{"compound": "B6Al2P7As", "space_group": "P3m1", "method": "DFT-PBEsol", "atomic volume [A^3/atom]": 13.5}
{"compound": "LiSc2Ga2", "space_group": "P4/mbm", "system": "ε_biax = +2.4% in the (100) plane", "method": "DFT-r2SCAN", "ΔE vs. the undeformed cell [meV per atom]": 7.836, "average in-plane normal stress (+ tensile, − compressive) [GPa]": 2.617}
{"compound": "ordered MoS1.5Te0.5", "space_group": "P3m1", "system": "under uniaxial strain of +0.5% in the [11-20] direction", "method": "DFT-HSE06", "calculated direct gap Eg,dir [eV]": 1.121}
{"compound": "V3InO6", "space_group": "R3", "system": "alternating spin-up and spin-down (10-10) planes", "method": "DFT-PBE", "atomic volume [A^3/atom]": 23.1}
{"compound": "AuGaSe2", "space_group": "P3m1", "system": "at 3 gigapascals", "method": "DFT-PBE", "remark": "doubtful", "mean Fermi velocity ⟨vF⟩ [10⁵ m/s]": 2.901}
{"compound": "BaCd2PAs", "space_group": "P4mm", "method": "DFT-r2SCAN", "volumetric mass density [g cm⁻³]": 5.166, "⟨dNN⟩ [Å]": 2.770, "lattice constant a [Å]": 4.502, "c-axis lattice parameter [Å]": 7.421, "avg. NN distance at the Cd site (8 neighbors) [Å]": 2.971}
{"compound": "Sc2AlN3", "space_group": "I4/mmm", "system": "+1.2% biaxial strain in the (110) plane", "method": "PET-OMat-S+D3(BJ) (machine-learned potential)", "atomic volume [A^3/atom]": 10.6}
{"compound": "BaSrTi2S6", "space_group": "P-6m2", "method": "DFT-PBEsol", "remark": "doubtful", "D(E) averaged from about 0.2 eV below to about 0.2 eV above EF [states/eV per atom]": 0.211}
{"compound": "AlB3As4", "space_group": "P-43m", "method": "DFT-PBEsol", "volumetric mass density [g cm⁻³]": 4.691, "⟨dNN⟩ [Å]": 2.157, "lattice constant a [Å]": 5.028, "avg. NN distance at the B site (4 neighbors) [Å]": 2.133}
{"compound": "ordered GaP0.4As0.6", "space_group": "Cm", "method": "PET-OMat-S (machine-learned potential)", "ΔEf [eV/atom]": -0.36}
{"compound": "Ni2ZnC", "space_group": "Fm-3m", "method": "DFT-PBEsol", "ΔEf [eV/atom]": 0.81}
{"compound": "PbCd2S3", "space_group": "Imm2", "method": "DFT-HSE06", "calculated bandgap [eV]": 2.45}
{"compound": "ordered Hf0.25Zr0.75N", "space_group": "P-6m2", "method": "DFT (LDA)", "remark": "doubtful: the k-mesh, or the interpolation on it, may be too coarse", "D(E) averaged from about 0.2 eV below to about 0.2 eV above EF [states/eV per atom]": 0.283}
{"compound": "ordered PbSe0.4Te0.6", "space_group": "C2/m", "system": "ε_biax = +1% in the (001) plane, all other strains zero", "method": "DFT-PBEsol", "directionally averaged hole effective mass (harmonic mean) [m_e]": 0.112, "ΔE vs. the undeformed cell [meV per atom]": 2.245, "average in-plane normal stress (+ tensile, − compressive) [GPa]": 1.141}
{"compound": "BaLa3Sb3S", "space_group": "P-6m2", "system": "at 6 gigapascals", "method": "DFT-HSE06", "calculated bandgap [eV]": 0.67}
{"compound": "δ-AuSn", "space_group": "P63/mmc", "system": "ε_biax = -4.5% in the (11-20) plane", "method": "PET-MAD-S 1.6 (machine-learned potential)", "atomic volume [A^3/atom]": 22.1, "experiment": "unstrained AuSn (P63/mmc): volume = 22.35 Å³/atom (diffraction)"}
{"compound": "ordered Zn0.5Hg0.5S", "space_group": "P-4m2", "system": "constrained to the CdHgS2 lattice", "method": "DFT-PBE", "directionally averaged hole effective mass (harmonic mean) [m_e]": 0.122}
{"compound": "cubic antiperovskite Ca3NP", "method": "GW (G0W0@PBE)", "calculated direct gap Eg,dir [eV]": 1.746}
{"compound": "wurtzite ZnS", "space_group": "P63mc", "system": "under uniaxial strain of +3% in the [1-100] direction", "method": "GLLB-SC", "electron effective mass [m_e]": 0.19, "experiment": "unstrained ZnS (P63mc): electron mass = 0.28 m_e (experimental value quoted from Madelung's 1992 compilation)"}
{"compound": "anti-La2O3-type Mg3Sb2", "system": "ε_biax = +0.5% in the (11-20) plane", "method": "PET-OMat-S (machine-learned potential)", "atomic volume [A^3/atom]": 26.7, "experiment": "unstrained Mg3Sb2 (P-3m1): volume = 26.18 Å³/atom (diffraction)"}
{"compound": "4H-GeC", "system": "initial space group P63mc, form 2", "method": "r2SCAN+SOC", "relative total energy (P3m1 phase taken as zero) [meV per atom]": -0.40}
{"compound": "CuPt7", "space_group": "Fm-3m", "method": "DFT-PBE", "remark": "doubtful: it includes the strain energy of another functional's geometry", "ΔEf [eV/atom]": -0.06}
{"compound": "NbMo2TaS8", "space_group": "P-6m2", "system": "at 4 gigapascals", "method": "PBE+D3(BJ)", "atomic volume [A^3/atom]": 16.9}
{"compound": "Cu4CoNiSn2", "space_group": "Amm2", "system": "under uniaxial strain of -1.2% in the [001] direction", "method": "DFT-PBE", "lattice constant a [Å]": 4.338, "lattice parameter b [Å]": 5.371, "c-axis lattice parameter [Å]": 9.478, "volumetric mass density [g cm⁻³]": 9.162, "⟨dNN⟩ [Å]": 2.580, "d_min(Cu–first shell) [Å]": 2.529}